DFT-PBE run on rhombohedral ordered AlIn0.5Ga0.5O3 [#146] (remark: doubtful: it includes the strain energy of another functional's geometry) finished: ΔEf = -2.26 eV atom⁻¹
vdW-DF-C09 run on Ta4NbC5 [C2/m], (100) surface, 18.3 Å film finished: work function Φ = 4.06 eV
DFT (r2SCAN) run on wurtzite indium monoarsenide finished: average volume per atom = 28.5 Å^3/atom; vs observed: InAs (F-43m): volume = 27.79 Å³/atom (diffraction)
DFT-PBE run on monoclinic Na2ScCPO7 [#11] finished: a-axis length = 5.386 Å, b = 6.741 Å, unit-cell parameter c = 9.154 Å
DFT (LDA) run on trigonal GaAl5N6 [#157], oxygen atom occupying a nitrogen lattice site (O_{N}) (site 3 of 3), with 16.7% oxygen (remark: doubtful) finished: net spin magnetic moment per cell = 0.000 μ_B, highest spin magnetic moment among all atomic sites = 0.000 μ_B
AM05 run on hexagonal Pd2Ge finished: ΔEf = -0.60 eV atom⁻¹
DFT-PBEsol run on NbW2Si6 [Fmmm], (001) surface, 13.7 Å film finished: γ_surf = 2.54 J/m^2
PBEsol+D3(BJ) run on MgZn2S2Se [P3m1], (11-20) surface, 7.8 Å film (remark: doubtful: it includes the strain energy of another functional's geometry) finished: γ_surf = 0.82 J/m^2